| crystal | space group | method | mean atomic volume [Å^3/atom] | lab value |
|---|---|---|---|---|
| LiGaO2 | I-42d | HSE | 10.8 | LiGaO2 (Pna21): volume = 10.75 Å³/atom (diffraction) |
| Hf3Sc3Ru4Ga2 | I4/mmm | r²SCAN+SOC | 17.2 | - |